Calculated properties

Task: estimate the PET-OMAD-S+D3(BJ) (machine-learned potential) result for tetragonal Ca4PI5 [I4/mmm, No. 139].
Answer: cell volume per atom 36.2 Å³/atom

Task: estimate the MACE-MPA-0+D3(BJ) (machine-learned potential) result for a 2D slab of NiIBr (under an in-plane biaxial strain of +1%).
Answer: elastic strain energy 1.366 meV/atom and mean in-plane stress (σxx + σyy)/2 (negative in compression) 0.513 N/m

Q: What does DFT-PBE give for monoclinic WVO4 [P2/m, No. 10] ([001] axis strained by +1.5%, remaining dimensions unchanged)?
A: The mean nearest-neighbour distance is 1.980 Å, the shortest V nearest-neighbour distance is 1.991 Å and the d_max from V to its first coordination shell is 2.022 Å.

Q: What does HSE06@PBE give for LaLuAl2O6 [R32] (+1.2% biaxial strain in the (0001) plane)?
A: The theoretical minimum direct band gap is 7.165 eV.

Experiment gives FeB (Pnma) an ordered moment of 1.1 μB (for Fe, 4 K, magnetisation).
Task: estimate the DFT-PBE result for orthorhombic iron monoboride (FeB) [Cmcm, No. 63].
Answer: density of states at the Fermi level 0.772 states/eV per atom, mean Fermi velocity ⟨vF⟩ 2.935 10⁵ m/s, spin polarization around the Fermi energy -41.57 % and maximum atom-resolved spin moment 1.385 Bohr magnetons

Task: estimate the PET-OMAD-S (machine-learned potential) result for rhombohedral lithium gallium telluride (LiGaTe2) [R-3m, No. 166].
Answer: elastic tensor component C44 22.64 GPa, νH 0.278, longitudinal sound speed in the polycrystalline material 3.309 km/s, vt (polycrystal) 1.835 km/s and θD^el 211.6 K

Q: What does DFT-PBE give for MgZnW2O8 [P2] (+1% biaxial strain in the (001) plane)?
A: The lowest zone-centre optic mode frequency (negative when imaginary) is 82.82 cm^-1, the mean electronic dielectric constant ε∞ is 4.762 and the zero-frequency electronic refractive index (directional average) is 2.182.

Task: estimate the MACE-MPA-0 (machine-learned potential) result for orthorhombic-I hafnium oxide.
Answer: ΔE relative to Pca21 -16.67 meV/atom

Q: What does DFT-PBE give for rock salt rubidium hydride ((001) biaxial strain, ε = -3%)?
A: The hole effective mass (harmonic mean over directions) is 0.811 m_0.

Q: What does PET-OMat-S (machine-learned potential) give for trigonal Cu2CdSnO4 [P-3m1, No. 164] ((0001) biaxial strain, ε∥ = +1.5%, ε⊥ = 0)?
A: The elastic strain energy is 3.517 meV/atom and the mean in-plane stress (negative in compression) is 2.407 GPa.

Q: What does SevenNet-l3i5 (machine-learned potential) give for HfGeO4 [P-4m2] (on the lattice of HfSnO4) (remark: without LO-TO splitting)?
A: The highest Γ-point phonon frequency is 635 cm^-1.

Task: estimate the DFT-PBEsol result for tetragonal Sr2TiPbO6 [P4/mmm, No. 123] (pressurized to 5 GPa).
Answer: lattice constant a 5.666 Å, c 4.042 Å, ρ 6.735 g cm⁻³, mean nearest-neighbour distance 2.128 Å, shortest Pb nearest-neighbour distance 2.021 Å and d_max from Pb to its first coordination shell 2.095 Å

Task: estimate the PBE+U result for monoclinic Fe5O2F8 [P2_1, No. 4].
Answer: cell volume per atom 12.2 Å³/atom

Q: What does DFT-r2SCAN give for monoclinic ordered ZnS0.5Se0.5 [Cm, No. 8]?
A: The hole effective mass (harmonic mean over directions) is 0.406 m_0.

Task: estimate the DFT-PBEsol result for a sheet of WNbTe4.
Answer: density of states N(E) averaged over approximately EF ± 0.2 eV 0.300 states/eV per atom

Q: What does revPBE give for tetragonal TaAl [P4/mmm, No. 123] (uniaxial strain ∥ [001]: +2%) (remark: without LO-TO splitting)?
A: The highest Γ-point phonon frequency is 279 cm^-1.

Task: estimate the PBE+D3(BJ) result for monoclinic ordered WS0.75Se1.25 [Pm, No. 6].
Answer: lattice constant a 5.592 Å, length of lattice vector b 3.229 Å, c 12.54 Å, ρ 8.994 g cm⁻³, mean nearest-neighbour distance 2.461 Å and conventional-cell β 90.01 deg

Task: estimate the LDA+U result for tetragonal barium iron tantalate (Ba2FeTaO6) [P4/mmm, No. 123].
Answer: magnetic moment per atom 0.49 μ_B/atom

Task: estimate the DFT-PBEsol result for orthorhombic ordered Ge0.5Si0.5O2 [Cmmm, No. 65] (uniaxial strain ∥ [100]: +2.4%).
Answer: cell volume per atom 8.8 Å³/atom

Task: estimate the PET-MAD-S 1.6+D3(BJ) (machine-learned potential) result for orthorhombic HfSi2O6 [C222, No. 21].
Answer: lowest zone-centre optic mode frequency (negative when imaginary) -95.80 cm^-1

Q: What does MACE-MPA-0 (machine-learned potential) give for L12 Pt3Zn (uniaxial strain ∥ [001]: +3%)?
A: The elastic strain energy is 4.887 meV/atom and the applied uniaxial stress (σ > 0 for tension) is 3.579 GPa.

Q: What does DFT-r2SCAN give for Co4NiSi10 [R-3m]?
A: The density of states N(E) averaged over approximately EF ± 0.4 eV is 0.275 states/eV per atom.

Task: estimate the DFT-PBEsol result for GeSi7 [Amm2] (on the lattice of SnSi7) (remark: without LO-TO splitting).
Answer: highest Γ-point phonon frequency 469 cm^-1

Q: What does DFT-PBE give for monoclinic ruthenium(III) oxide (Ru2O3) [C2/c, No. 15]?
A: The lattice constant a is 8.343 Å, the length of lattice vector b is 5.298 Å, the c is 5.443 Å, the ρ is 7.824 g cm⁻³, the mean nearest-neighbour distance is 2.028 Å and the conventional-cell β is 118.0 deg.